{"compound": "Pm4HgS2", "space_group": "No. 194", "method": "r2SCAN+rVV10", "remark": "4f moments left out; the magnetic order is undecided", "largest atom-resolved magnetic moment [μB]": 0.12, "magnetization [T]": 0.07, "absolute value of the spin polarization at E_F [%]": 25}
{"compound": "Mn2SiS4 olivine", "method": "HSEsol", "largest atom-resolved magnetic moment [μB]": 4.40, "magnetization [T]": 0.00, "ferromagnetic stabilization energy relative to the lowest competing magnetic order [meV per magnetic atom]": -48}
{"compound": "pyrochlore Lu2Mn2O7", "method": "r2SCAN+U", "largest atom-resolved magnetic moment [μB]": 2.69, "magnetization [T]": 0.59, "ferromagnetic stabilization energy relative to the lowest competing magnetic order [meV per magnetic atom]": 5, "measured": "saturation moment per atom = 0.4727 μB (powder, 5 K, magnetization versus field)"}
{"compound": "Mn2CoGe", "space_group": "No. 44", "method": "r²SCAN", "largest atom-resolved magnetic moment [μB]": 3.51, "magnetization [T]": 0.00, "absolute value of the spin polarization at E_F [%]": 0.00, "ferromagnetic stabilization energy relative to the lowest competing magnetic order [meV per magnetic atom]": -44, "measured": "Mn2CoGe (F-43m): saturation moment per atom = 0.7475 μB (polycrystal, 5 K, SQUID)"}
{"compound": "W3Co3N", "space_group": "No. 227", "method": "r²SCAN", "largest atom-resolved magnetic moment [μB]": 1.81, "magnetization [T]": 0.76, "absolute value of the spin polarization at E_F [%]": 9, "ferromagnetic stabilization energy relative to the lowest competing magnetic order [meV per magnetic atom]": 67}
{"compound": "Cs8KAu4", "space_group": "I4/m", "method": "r²SCAN", "remark": "the magnetic order is undecided", "largest atom-resolved magnetic moment [μB]": 0.04, "magnetization [T]": 0.02, "absolute value of the spin polarization at E_F [%]": 1}
{"compound": "Fe3Ir8", "space_group": "No. 12", "method": "r²SCAN", "largest atom-resolved magnetic moment [μB]": 3.17, "magnetization [T]": 0.25, "absolute value of the spin polarization at E_F [%]": 10, "ferromagnetic stabilization energy relative to the lowest competing magnetic order [meV per magnetic atom]": -32}
{"compound": "VFe2AlB4", "space_group": "No. 47", "method": "r²SCAN", "largest atom-resolved magnetic moment [μB]": 1.53, "magnetization [T]": 0.00, "absolute value of the spin polarization at E_F [%]": 0.00, "ferromagnetic stabilization energy relative to the lowest competing magnetic order [meV per magnetic atom]": -27}
{"compound": "Y2MnS4", "space_group": "No. 36", "method": "r²SCAN", "largest atom-resolved magnetic moment [μB]": 4.34, "magnetization [T]": 0.00, "ferromagnetic stabilization energy relative to the lowest competing magnetic order [meV per magnetic atom]": -11}
{"compound": "FeCo4Al", "space_group": "No. 12", "method": "r²SCAN", "largest atom-resolved magnetic moment [μB]": 2.99, "magnetization [T]": 1.65, "absolute value of the spin polarization at E_F [%]": 60, "ferromagnetic stabilization energy relative to the lowest competing magnetic order [meV per magnetic atom]": 58}
{"compound": "Li3NiFe4O8", "space_group": "No. 12", "method": "r2SCAN+U", "largest atom-resolved magnetic moment [μB]": 3.97, "magnetization [T]": 0.87, "ferromagnetic stabilization energy relative to the lowest competing magnetic order [meV per magnetic atom]": -43}
{"compound": "Fe5Al2B", "space_group": "I4/mcm", "method": "r²SCAN", "largest atom-resolved magnetic moment [μB]": 2.49, "magnetization [T]": 1.49, "absolute value of the spin polarization at E_F [%]": 42, "ferromagnetic stabilization energy relative to the lowest competing magnetic order [meV per magnetic atom]": 42}